Computed values

formula  space group  case  measured  functional  result
Cd5 Mg1 Se4 Te2  No. 157  using the MgZn5Se4Te2 cell parameters  -  B3PW91  computed band gap 2.33 eV
2H-WS2  -  shear strain of +3.6% between the [0001] and [11-20] directions  unstrained WS2 (2H, P63/mmc): band gap = 1.4 eV (bulk, indirect)  DD-RSH-CAM  computed band gap 1.55 eV
Au4 Bi3 Pb4 Sb1  No. 215  -  -  DFT-HSE06  computed band gap 0.00 eV
A15 Zr3Sn  -  -  -  rev-vdW-DF2  density of states within about 0.2 eV of the Fermi level 1.403 states/eV per atom
ordered Sc0.5Al0.5N  No. 123  (001) plane strained biaxially by +2.4%  -  PET-MAD-S 1.6+D3(BJ) (machine-learned potential)  energy relative to the unstrained cell 15.53 meV/atom; mean in-plane stress, positive in tension 9.887 GPa
Br1 I1 O1 Sr2  No. 12  -  -  SevenNet-l3i5 (machine-learned potential)  shear modulus (Hill average) 5.45 GPa; Young's modulus (Hill average) 14.80 GPa; Poisson's ratio (Hill average) 0.357; longitudinal speed of sound in a polycrystal 2.523 km/s; transverse speed of sound in a polycrystal 1.190 km/s; elastic Debye temperature 122.7 K
Ba1 Hf2 O6 Pb1  No. 44  -  -  MACE-MPA-0+D3(BJ) (machine-learned potential)  volume 14.5 Å³/atom
InScCu2O2Te2  P4mm  at 10 GPa  -  DFT-r2SCAN  volume 15.9 Å³/atom
Pd1 Sn2  No. 225  +3% [001] uniaxial strain  -  revTPSS  density of states within about 0.2 eV of the Fermi level 0.395 states/eV per atom; mean Fermi velocity 9.432 10⁵ m/s; uniaxial stress, positive in tension 1.728 GPa
S2 V1  No. 166  (0001) plane strained biaxially by -0.8%  -  LDA (VWN)  net moment 0.00 μB/atom
Re1 Rh2  No. 63  (010) plane strained biaxially by -2%  -  DFT-r2SCAN  lowest optical phonon at the zone centre (negative if imaginary) 98.42 cm⁻¹
C2 Co4 Cu1 Fe1 Sc2  No. 139  at 4 GPa  -  DFT-r2SCAN  lowest optical phonon at the zone centre (negative if imaginary) 75.74 cm⁻¹
Hf1 Se2  No. 166  at 4 GPa  Hf1 Se2 (P-3m1) at ambient pressure: density = 7.46 g/cm³  HSE06+D3  lattice constant a 3.668 Å; lattice constant c 18.03 Å; density 7.978 g/cm³; mean distance to the nearest neighbour 2.634 Å; shortest distance from Se to its first shell of neighbours 2.634 Å; longest distance from Se to its first shell of neighbours 2.634 Å
Ti2PtCuAl4  Amm2  -  -  DFT-PBEsol  density of states within about 0.2 eV of the Fermi level 0.761 states/eV per atom; shear modulus (Hill average) 53.15 GPa; Young's modulus (Hill average) 140.9 GPa; Poisson's ratio (Hill average) 0.325; longitudinal speed of sound in a polycrystal 5.723 km/s; transverse speed of sound in a polycrystal 2.913 km/s
HgTe  F-43m  -1.2% biaxial strain in the (001) plane  unstrained HgTe (F-43m): volume = 34.01 Å³/atom (diffraction)  CAM-B3LYP  volume 34.9 Å³/atom
Hg4 S1 Se2 Te1  No. 38  -  -  DFT-PBEsol  volume 29.3 Å³/atom